Crystal & Symmetry & Case & Method & Remark & Result & expt. \\
\hline
monoclinic TiNbNi$_{2}$Si$_{4}$ & P2/m, no. 10 & - & DFT (PBE) & - & density of states within about 0.2 eV of the Fermi energy 0.548 states/eV per atom & - \\
trigonal AlBN$_{2}$ & P3m1, no. 156 & - & DFT (PBE) & - & ε$_{∞}$ (isotropic average) 4.892 & - \\
Gd2Sn2O7 & Fd-3m & -4.5% biaxial strain in the (001) plane, other dimensions held & rigid-ion Morse (force field) & - & energy difference ΔE with respect to the unstrained lattice 69.27 meV/atom; mean biaxial stress (tension positive) -20.46 GPa & - \\
cubic WRe & Pm$\bar{3}$m, no. 221 & - & DFT-LDA & - & calculated energy gap 0.00 eV & - \\
tetragonal LiBS$_{2}$ & I$\bar{4}$2d, no. 122 & - & MACE-MPA-0 (machine-learned potential) & - & volume 14.9 Å³ per atom & - \\
trigonal ordered In$_{0.5}$Ga$_{0.5}$P & P3m1, no. 156 & - & GW (G₀W₀@PBE) & - & calculated energy gap 1.39 eV & In0.5Ga0.5P (alloy, F-43m): band gap = 1.9 eV (298 K, direct, random alloy (disordered Ga/In)) \\
trigonal VNbCN & P3m1, no. 156 & +3% biaxial strain in the (0001) plane & DFT-LDA & - & volume 9.8 Å³ per atom & - \\
SnSe2 & - & sheet & HSEsol & - & IP 6.55 eV & - \\
InAlCO & P3m1 & +2.4% biaxial strain in the (0001) plane & DFT (PBEsol) & doubtful: the average over energy may be far from the value at the Fermi level itself, and can even change the other way & density of states within about 0.2 eV of the Fermi energy 0.138 states/eV per atom & - \\
orthorhombic Ca$_{2}$TiSnO$_{6}$ & Pmm2, no. 25 & at 4 GPa & DFT (PBEsol) & - & electron effective mass 1.12 m0 & - \\
face-centered cubic Pd & - & - & LAK & - & density of states within about 0.2 eV of the Fermi energy 2.183 states/eV per atom; mean Fermi velocity ⟨v$_{F}$⟩ 2.607 10⁵ m/s; Hill-averaged shear modulus G$_{H}$ 25.42 GPa; Hill Young's modulus E$_{H}$ 71.62 GPa; elastic stiffness c11 144.0 GPa; elastic stiffness c12 124.5 GPa & shear modulus = 43.6 GPa (fcc, 298 K, annealed), Young's modulus = 113 GPa (291 K), C11 = 226.51 GPa (single crystal, 220 K), C12 = 176.1 GPa (0 K, adiabatic) \\
tetragonal Ca$_{2}$PbSnO$_{6}$ & P4/mmm, no. 123 & - & DFT (PBEsol) & doubtful & density of states within about 0.2 eV of the Fermi energy 0.016 states/eV per atom & - \\
orthorhombic MgHf$_{2}$O$_{5}$ & Cmcm, no. 63 & - & SevenNet-0 (machine-learned potential) & - & ΔE$_{f}$ -3.36 eV atom⁻¹ & - \\
YAlGe & Cmcm & - & DFT (PBE) & - & cell length a 4.070 Å; b 10.46 Å; unit-cell parameter c 5.782 Å; calculated density 5.086 g/cm3; mean nearest-neighbour (NN) spacing 2.805 Å & a = 4.05, b = 10.44, c = 5.765 Å (diffraction, on the paper's own axes) \\
trigonal MnWSb$_{2}$ & P$\bar{3}$m1, no. 164 & - & DFT (PBE) & - & ΔE$_{f}$ 0.39 eV atom⁻¹ & - \\
tetragonal Li$_{3}$AsO$_{4}$ & I4/mmm, no. 139 & - & PBE+rVV10L & - & calculated min. direct gap 2.117 eV & - \\